PBEsol gives a Sn-for-vanadium substitution in O7Sc3V (C2221, #20) (1 in 4) a substitution energy of 4.59 eV.
SevenNet-0 (machine-learned potential) predicts that F6RuTl (11-20) (R-3m, #166) (3.8 Å film) has a surface energy of 0.09 J/m².
OFR2 predicts that LaMg9Y2 (C2/m, #12) has a density of states within about 0.4 eV of the Fermi level of 0.871 states/eV per atom.
r2SCAN+SOC predicts that the (110) surface of Ti2WRu (P4/mmm) (4.3 Å film) has a work function of 4.14 eV.
r2SCAN predicts that a neutral Ir-on-Al antisite in V6IrAl (Pm-3) (32-atom cell) has a density of states within about 0.4 eV of the Fermi level of 0.875 states/eV per atom.
r2SCAN+rVV10 gives a Zr-for-Ti substitution in Ni2Te3Ti (P21/m, #11) (1 in 4) a lattice constant a of 7.348 Å, a lattice constant b of 3.824 Å, a lattice constant c of 10.17 Å, a mean distance from the doped site to its 10 nearest neighbours of 2.857 Å and a change in volume per atom of 1.681 %.
vdW-DF2 gives a C-for-N substitution in Cl11N3P4 (R3, #146) (1 in 6) a net spin moment of the cell of 1.001 μB and a largest spin moment on one atom of 0.350 μB.
r2SCAN gives Ga2Ir3Mg3Zn (P-62m, #189) a lattice constant a of 7.289 Å and a lattice constant c of 2.878 Å.
HSE06+D3(BJ) gives As4O3S (P1, #1) (remark: doubtful: the cell and its end members may not have kept one structure) an energy of mixing from AsS and AsO in the C2/m structure of 35.41 meV/atom.
AM05 gives a neutral H interstitial defect in InK2NaP2 (C2/c, #15) (24-atom cell, from the pure elements) (remark: doubtful: it includes the strain energy of another functional's geometry) a formation energy of 1.01 eV.
r2SCAN gives a neutral vacant H site (1-fold site) in BaFeH8Mg2 (P-3m1, #164) (36-atom cell, from the pure elements) a formation energy of 1.42 eV.
r2SCAN predicts that neutral antisite Zr on the Mg sublattice in MgNZr3 (Cmcm, #63) (30-atom cell) has a density of states within about 0.4 eV of the Fermi level of 0.621 states/eV per atom.
PBEsol predicts that I6KMnSb (11-20) (P312, #149) (15.1 Å film) has a surface energy of 0.13 J/m².
r2SCAN predicts that TmIr2 (Fd-3m) has a density of states within about 0.4 eV of the Fermi level of 2.001 states/eV per atom, a spin polarisation near the Fermi level of -66.11 % and a largest spin moment on one atom of 1.655 μB.
HSE06 gives Sb substituting for Sn (site 1 of 4) in SnSiGe2 (P3m1) (1 in 12) (remark: doubtful: it includes the strain energy of another functional's geometry) a substitution energy of 0.60 eV.
HSEsol predicts that a neutral Pd-on-In antisite (14-fold site) in CaPd6In6 (C2/m) (26-atom cell) has a density of states within about 0.4 eV of the Fermi level of 0.377 states/eV per atom.
PBEsol gives Cu2Ga2SSe4Zn (Cm, #8) an energy of mixing from Cu2ZnGa2S5 and Cu2ZnGa2Se5 in the Cm structure of 7.272 meV/atom.
BLYP gives an Au-for-Li substitution in BaLi2Mg2Si2 (R-3m, #166) (1 in 14) a density of states within about 0.4 eV of the Fermi level of 0.166 states/eV per atom.
r2SCAN+rVV10 predicts that a Ti-for-Hf substitution (site 1 of 2) in CaHf4S8 (R-3m, #166) (1 in 8) has a substitution energy of 0.45 eV.
HSE06 gives AgInPd2Sc4 (10-10) (R-3m, #166) (6.8 Å film) a work function of 3.48 eV.
r2SCAN predicts that gallium niobate (010) (Pnc2, #30) (9.3 Å film) has a surface energy of 1.56 J/m².
AM05 predicts that a Co-for-Ni substitution in MgNi2 (Fd-3m, #227) (1 in 16) has a density of states within about 0.4 eV of the Fermi level of 0.912 states/eV per atom, a spin polarisation near the Fermi level of -8.10 % and a largest spin moment on one atom of 1.084 μB.
r2SCAN gives Ni3PtSi4 (010) (P21/m, #11) (8.5 Å film) a surface energy of 1.83 J/m².
PBEsol gives GeOZr3 (110) (Cmcm, #63) (13.4 Å film) a surface energy of 2.03 J/m².
TASK predicts that a 2D form of In2STe (R3m, #160) (2 layers) (remark: doubtful) has an electron affinity of 4.50 eV.
HSE06 predicts that mercury chromium selenide (I41/amd, #141) has a density of states within about 0.4 eV of the Fermi level of 0.018 states/eV per atom and a largest spin moment on one atom of 3.161 μB. In experiments on HgCr2Se4 (Fd-3m), the ordered moment is 3 μB (for Cr, 2 K, saturation magnetization per Cr ion).
LDA predicts that Heusler Co2MnGa (Fm-3m) has a density of states within about 0.4 eV of the Fermi level of 0.742 states/eV per atom, a spin polarisation near the Fermi level of 62.01 % and a largest spin moment on one atom of 2.487 μB. Experimentally, Co2MnGa (Fm-3m) has an ordered moment of 3 μB (L21, for Mn).
LDA gives Cd3S2Se2Zn (010) (Amm2, #38) (15.8 Å film) an electron affinity of 4.22 eV.
HSE06+D3 gives Ge2PtS2Te2 (C2/m, #12) a volume of 23.9 Å³ per atom.
HSE06 gives Ga3N2P (100) (Imm2, #44) (6.8 Å film) a mean distance to the nearest neighbour of 1.962 Å, a distance between the film's outermost nuclei of 6.186 Å and a shortest distance between two atoms of 1.854 Å.
r2SCAN+rVV10 gives Co4Fe5Pd (110) (P4/m, #83) (9.0 Å film) (remark: doubtful: it includes the strain energy of another functional's geometry) a surface energy of 3.06 J/m².
PBEsol gives a 2D form of zirconium tungstate an electron affinity of 5.34 eV.